DFT results

compound, symmetry, system, experiment, theory, remark, ionization potential [eV]
hafnium zirconium sulfide HfZrS4, P2/m, "free-standing 2D crystal, 2-layer stack", -, optB88-vdW, -, 6.80
wurtzite boron nitride, -, "(11-20) surface plane, d_slab = 3.8 Å", -, DFT-LDA, -, 6.51
B3 titanium carbide, -, "(1 1 0) surface plane, d_slab = 11.7 Å", -, hybrid DFT (HSE06), -, 3.91
titanium orthosilicate (TiSiO4), P2/c, "(0 0 1) surface plane, d_slab = 6.7 Å", -, DFT (PBE), -, 5.97
Al2In2BP5, Cm, "(0 1 0) surface plane, d_slab = 7.7 Å", -, DFT (r2SCAN), -, 5.64
tantalum selenide Ta2Se5, Pmmn, "free-standing 2D crystal, 2-layer stack", -, DFT (PBE), -, 6.08
antifluorite potassium hexabromoplatinate(IV), -, "(1 1 1) surface plane, d_slab = 12.2 Å", -, HSE06@PBE, -, 7.04
scandium aluminum nitride Sc2AlN3, C2/c, "(0 1 0) surface plane, d_slab = 13.9 Å", -, vdW-DF-cx, -, 3.84
MgSn2GeO4, -, free-standing 2D crystal, -, hybrid DFT (HSE06), doubtful, 5.87
Ag3In2BiO6, C2/m, "(010) surface, 10.2 Å film", -, DFT (r2SCAN), -, 5.18
alpha-germanium selenide, -, "free-standing 2D crystal, 3-layer stack", "GeSe (orthorhombic layered, Pnma): ionisation energy 5.48 eV (XPS)", DFT (r2SCAN), -, 4.69
diamond cubic silicon, Fd-3m, "(0 0 1) surface plane, 10.9 Å film with H-terminated surfaces", -, DFT (r2SCAN), -, 5.18
Al2PAs, P3m1, "(11-20) surface, 9.9 Å film", -, DFT (PBE), -, 5.56
tantalum pentoxide (Ta2O5), Cmmm, "(0 1 0) surface plane, d_slab = 6.5 Å", -, DFT (r2SCAN), -, 5.88
indium gallium arsenide InGaAs2, Pmn21, "(1 0 0) surface plane, d_slab = 4.1 Å", -, DFT (r2SCAN), -, 5.64
Cd2ZnS2Se, Imm2, "(0 1 0) surface plane, d_slab = 6.1 Å", -, SCAN, -, 5.73